With HSE06, we obtain for Hf3Pd4Bi2Sb2 [Fmm2] a calculated widest gap near the Fermi level of 0.459 eV and a calculated gap between filled and empty levels of 0.459 eV.

Calculations on HfVO4 [C2/m] with MACE-MPA-0 (machine-learned potential) yield a lowest optical phonon at the zone centre (negative if imaginary) of 76.25 cm⁻¹.

Calculations on Ni2AuSn2Sb2 [R-3m] with MACE-MPA-0 (machine-learned potential) yield a formation energy of -0.17 eV/atom.

Calculations on a neutral Mg interstitial in MgY2Sc [P4mm] (32-atom cell, from the pure elements) with HSE06 (remark: doubtful: it includes the strain energy of another functional's geometry) yield a formation energy of 1.69 eV.

With PBEsol, we obtain for LaMnSbO6 [P312] a calculated widest gap near the Fermi level of 1.505 eV and a calculated gap between filled and empty levels of 1.505 eV.

Calculations on the (001) surface of GaNbO4 [P2/c] (9.9 Å film) with HISS+SOC yield an electron affinity of 3.65 eV.

Calculations on a hafnium-for-platinum substitution (Hf(Pt)) in fluorite-type PtIn2 (on 1 of 8 sublattice sites) with LDA yield a density of states within about 0.4 eV of the Fermi level of 0.443 states/eV per atom.

With r²SCAN+D3(BJ)-ATM, we obtain for a neutral oxygen vacancy (Vac(O)) (site 1 of 3) in BeV2O6 [C2] (relative to the pure elements, supercell of 36 atoms) (remark: doubtful: it includes the strain energy of another functional's geometry) a formation energy of 3.47 eV.

Calculations on ordered Co3Al3.5Ga0.5 [Pm] with PBEsol yield a formation energy of -0.48 eV/atom.

Calculations on spinel CuInSnS4 [Imma] with AM05 yield a calculated widest gap near the Fermi level of 0.486 eV and a calculated gap between filled and empty levels of 0.486 eV. As measured, CuInSnS4 (alloy, Fd-3m) has a band gap of 1.58 eV (80 K, photoluminescence).

With PBEsol+DMFT, we obtain for Ta2Fe7NiRh2 [Cmm2] (near configuration) a largest lasting moment of a d shell in the paramagnet of 1.450 μB and a largest instantaneous moment of a d shell of 2.173 μB.

With HSE06, we obtain for Ba4Bi2S (001) [C2/m] (film thickness 8.4 Å) an electron affinity of 2.23 eV.